DFT results

formula; symmetry; experiment; theory; mean atomic volume [A^3/atom]
AlInNSb; R3m; -; PET-OMAD-S (machine-learned potential); 21.3
Si3GeO8; C2/m; -; MACE-MPA-0+D3(BJ) (machine-learned potential); 8.3
sidorenkite (MnNa3CPO7); -; volume 12.01 Å³/atom (300 K, diffraction); DFT (r2SCAN); 11.8
GaInSSe; Cm; -; PBE+D3(BJ); 25.2
cesium magnesium chloride; P6_3/mmc; -; DFT (PBEsol); 27.5
Sn4Ni3; C2/m; volume 17.86 Å³/atom (diffraction); DFT (PBEsol); 17.5
C14 Al2Hf; -; -; PET-MAD-S 1.6 (machine-learned potential); 17.0
Al5Ni4Co; P4/m; -; MACE-MPA-0 (machine-learned potential); 11.9
Ti5VN6; C2/m; -; DFT (PBEsol); 9.2
In4Sb3As; P-43m; -; DFT (PBEsol); 33.0
alpha-PbO2; Pbcn; volume 13.49 Å³/atom (diffraction); PET-OMat-S+D3(BJ) (machine-learned potential); 14.1
In5AlPNAs3Sb; P1; -; PET-MAD-S 1.6 (machine-learned potential); 25.4
orthorhombic Ag2SO4; Fddd; volume 13.40 Å³/atom (diffraction); DFT (PBE); 14.6
Pt3Se4Te2; P3m1; -; PBE+D3(BJ); 21.1
zircon-type scandium phosphate; -; volume 10.50 Å³/atom (diffraction); SevenNet-l3i5 (machine-learned potential); 10.8
SnVS4; C2/m; -; r2SCAN+rVV10; 20.7
Sb4SeTe5; P2/m; -; MACE-MPA-0+D3(BJ) (machine-learned potential); 30.6
HZO; Pmmn; -; revPBE; 11.7
AlVO3; R-3; -; PET-OMat-S (machine-learned potential); 9.7
mohite (dicopper tin trisulfide); -; volume 20.06 Å³/atom (293 K, diffraction); PET-OMAD-S (machine-learned potential); 19.5
CoIrSi2; P2_1; -; PET-OMat-S+D3(BJ) (machine-learned potential); 11.9
Al6P2SbAs3; Cm; -; DFT (PBE); 23.6
Mn4Co3NiAl4Si4; P-43m; -; DFT (PBE); 11.3
zircon-type YAsO4; I41/amd; volume 12.40 Å³/atom (diffraction); DFT (r2SCAN); 13.2